DFT results

| Compound | Symmetry | Case | Theory | Remark | Result | experiment |
|---|---|---|---|---|---|---|
| ordered HfGe0.5Si0.5O4 | P-4m2 | (001) biaxial strain, ε_∥ = +1.5%, ε_⊥ = 0 | DFT-PBEsol | - | mean distance to the nearest neighbour 1.897 Å; shortest distance from Si to its first shell of neighbours 1.742 Å; longest distance from Si to its first shell of neighbours 1.930 Å | - |
| LaPbBi2 | P4/mmm | - | PET-OMat-S (machine-learned potential) | - | energy of formation -0.53 eV per atom | - |
| NaHS (sodium bisulfide) | Pmc2_1 | - | DFT-HSE06 | - | mean electron mass 0.43 electron masses | - |
| WAl5 | R32 | biaxially strained by -2% in the (10-10) plane | r2SCAN+SOC | - | volume 14.7 Å³ per atom | - |
| In3GaN3Sb | Amm2 | - | DFT-r2SCAN | - | elastic Debye temperature 292.5 K | - |
| La2Ni3ZnSb4 | P-4m2 | +0.5% uniaxial strain along [110] | OFR2 | - | theoretical band gap 0.00 eV | - |
| MgCdSe2 | P-4m2 | - | DFT-PBEsol | - | theoretical smallest direct gap 1.326 eV | - |
| Ta3Ti2W3 | Immm | - | PET-OMat-S (machine-learned potential) | - | lowest optical phonon at the zone centre (negative if imaginary) 67.73 cm⁻¹ | - |
| CsPbSiO3F | P-6m2 | lattice parameters set to CsPbCO3F values | DFT-HSE06 | - | theoretical band gap 4.40 eV | - |
| HoFe3Cu2 | P6/mmm | - | MVS | - | net moment 1.88 μB per atom | - |
| MgCdZn4Te6 | P3m1 | - | PET-OMat-S+D3(BJ) (machine-learned potential) | - | shear modulus (Hill average) 17.03 GPa; Young's modulus (Hill average) 45.19 GPa; elastic constant C11 66.23 GPa; elastic constant C12 34.58 GPa; elastic constant C13 25.41 GPa; elastic constant C33 88.65 GPa | - |
| Ge3SeSTe | C2/c | - | DFT-r2SCAN | - | energy of formation -0.05 eV per atom | - |
| CdAsI | P21/m | - | rVV10 | - | volume 34.7 Å³ per atom | - |
| TaWIr6 | P-6m2 | - | TPSS | - | theoretical band gap 0.00 eV | - |
| Rb2WClI2Br3 | Fmm2 | ε_[100] = +0.5%, uniaxial | vdW-DF3-opt1 | - | density of states within about 0.2 eV of the Fermi level 1.204 states/eV per atom | - |
| CaCu2Se2 | P-3m1 | lattice parameters set to CaCu2S2 values | DFT-HSE06 | - | theoretical band gap 2.32 eV | - |
| Ti4WMn5 | P4/mmm | - | DFT-r2SCAN | doubtful | elastic constant C13 72.02 GPa; elastic constant C33 285.1 GPa; elastic constant C44 68.94 GPa; largest spin moment on one atom 2.211 μB; Poisson's ratio (Hill average) 0.264; longitudinal speed of sound in a polycrystal 5.782 km/s | - |
| PbS2O8 | C2/m | - | DFT-HSE06 | - | onset of strong absorption (10 per μm) 2.966 eV; reflectance at 589 nm 12.35 %; refractive index at 589 nm 2.083; extinction coefficient at 589 nm 0.000; refractive index at 193 nm 1.868; extinction coefficient at 193 nm 0.118 | - |
| Hf4MoN4 | I4/m | - | DFT-PBEsol | - | energy of formation -1.57 eV per atom | - |
| Ti6O | P-31m | +1% uniaxial strain along [0001] | CHGNet 0.3.0 (machine-learned potential) | - | volume 15.5 Å³ per atom | unstrained Ti6O (P-31m): volume 15.43 Å³/atom (diffraction) |
| FeAg8 | I4/mmm | - | PBEsol+DMFT | - | theoretical band gap 0.00 eV | - |
| CuAuSn | I4/mmm | biaxially strained by +3% in the (001) plane | DFT-PBEsol | - | volume 18.2 Å³ per atom | - |
| VAl2 | I4/mmm | - | DFT-HSE06 | not the ground state | net moment 0.35 μB per atom | - |
| SnPbMg2Se2Te2 | P3m1 | biaxially strained by -2% in the (0001) plane | TASK | - | onset of strong absorption (10 per μm) 3.011 eV; reflectance at 589 nm 22.38 %; refractive index at 589 nm 2.796; extinction coefficient at 589 nm 0.000; refractive index at 193 nm 1.070; extinction coefficient at 193 nm 1.667 | - |